DFT results

| formula | space group | system | functional | result | observed |
|---|---|---|---|---|---|
| Sc<sub>2</sub>(SO<sub>3</sub>)(SO<sub>4</sub>)<sub>2</sub> | P-1 | - | G0W0 from r2SCAN | calculated excess of the least direct gap over the band gap by G0W0, before the exciton 0.03 eV | - |
| NaNi<sub>2</sub>O<sub>4</sub> | P2<sub>1</sub>/m | - | r²SCAN | density 4.44 g/cm³; energy above competing phases -8 meV/atom; cohesive energy 4.37 eV/atom | - |
| Cr<sub>2</sub>TiO<sub>6</sub> | P4<sub>2</sub>/mnm | - | GGA-PBE | volume 10 Å³/atom | - |
| Hg3PtO2Br2 | C2/c | - | HSE | calculated band gap 1.6 eV | - |
| Cs<sub>2</sub>KNiF<sub>6</sub> | I4/mmm | - | r2SCAN+U | largest atomic moment 0.91 μB; magnetisation 0.07 T | - |
| CsOH·2H2O | P4mm | compare: structure | GGA-PBEsol | volume in PBEsol 10.96 Å³ per atom; formation energy in PBEsol -1.247 eV per atom | CsH5O3 (Pca21): volume 11.31 Å³/atom (diffraction) |
| RbTi(CO<sub>3</sub>)<sub>2</sub> | P6<sub>3</sub>/mmc | - | r2SCAN+rVV10 | calculated least direct gap 0.79 eV | - |
| NaCu<sub>4</sub>TeSe<sub>3</sub> | P-6m2 | - | r²SCAN | density 5.76 g/cm³; energy above competing phases 64 meV/atom; cohesive energy 3.25 eV/atom; states at Fermi level 0.29 per eV per atom | - |
| MgMnTe2 | Pnnm | - | r2SCAN+rVV10 | formation energy -0.8 eV/atom | - |
| RbRuBrF<sub>5</sub> | P2<sub>1</sub>/m | - | r2SCAN+rVV10 | volume 17 Å³/atom | - |
| Ag<sub>3</sub>Sb | P6<sub>3</sub>/mmc | - | GGA-PBEsol | volume 19 Å³/atom | Ag3Sb (Pmm2): volume 18.69 Å³/atom (diffraction) |
| Zr2Zn | I4/mmm | - | r²SCAN | formation energy -0.2 eV/atom | - |
| Ba<sub>2</sub>RuO<sub>6</sub> | Fm-3m | - | GGA-PBE | volume 15 Å³/atom | - |
| Rb<sub>3</sub>NiSbO<sub>5</sub> | C2/c | - | the learned potential PET-OMATPES, at its own relaxed structure and not DFT's | volume in a learned potential, at its own relaxed structure 19.02 Å³ per atom; formation energy in a learned potential, at its own relaxed structures -1.500 eV per atom; energy above rivals in a learned potential, at its own relaxed structures 109 meV per atom | - |
| HgPd<sub>2</sub>F<sub>6</sub> | R3 | - | r²SCAN | density 6.22 g/cm³; energy above competing phases 71 meV/atom; cohesive energy 2.96 eV/atom | - |
| MgCN<sub>2</sub> | R-3m | - | r²SCAN | electronic permittivity by r2SCAN 3.21 | - |